Simulation summary

[GGA-PBEsol] cubic sodium hydride(001) slab [Fm-3m], 16.8 Å thick film: valence band maximum below the vacuum level = 4.1 eV
[r²SCAN] dhcp Al [P63/mmc], (0001) surface, 16.5 Å film: mean density of states in a window of roughly ±0.2 eV centred on EF = 0.400 states/eV per atom
[GGA-PBE] rhombohedral Sc3AlN4(11-20) slab [R-3m], 4.7 Å thick film: conduction band minimum below the vacuum level = 3.3 eV
[PET-OMAD-S (machine-learned potential)] hexagonal TiMoN2(11-20) slab [P-6m2], 8.6 Å thick film: specific surface energy = 2.8 J/m2
[BLYP] zinc-blende aluminum arsenide(110) slab, 12.2 Å thick film (remark: doubtful: it includes the strain energy of another functional's geometry): specific surface energy = 0.6 J/m2
[GGA-PBEsol] cubic hafnium oxysulfide [P213]: enthalpy of formation = -2.6 eV/atom
[r²SCAN] monoclinic Sn2Si4C3Ge3 [Cm]: lattice parameter a = 19.10 Å, length of lattice vector b = 3.569 Å, c-axis lattice parameter = 6.021 Å, density = 4.886 g cm⁻³, mean distance to the closest neighbouring atom = 2.087 Å, β (conventional cell) = 91.20 °
[WC] cubic Au3Cd(111) slab [Pm-3m], 4.9 Å thick film (remark: doubtful): mean density of states in a window of roughly ±0.2 eV centred on EF = 0.533 states/eV per atom
[rev-vdW-DF2] Pb2SnO3 [P21/m]: theoretical smallest direct gap = 1.841 eV
[GGA-PBEsol] scheelite-type silver perrhenate: average volume per atom = 13 Å^3/atom [observed: volume = 14.18 Å³/atom (297 K, diffraction)]
[GGA-PBE] GaAl2Sb2As [Cm], Sn substituting for Al, 1 in 10: theoretical width of the largest electronic gap close to EF = 0.239 eV, theoretical gap between the highest occupied and lowest unoccupied levels = 0.000 eV
[HSE06+D3(BJ)] rhombohedral Sb2Se3 [R-3m], sheet, 3 layers: valence band maximum below the vacuum level = 5.2 eV [observed: Sb2Se3 (orthorhombic, Pbnm setting, Pnma): ionisation energy = 5.13 eV ((100) face, XPS valence band edge and secondary electron cut-off)]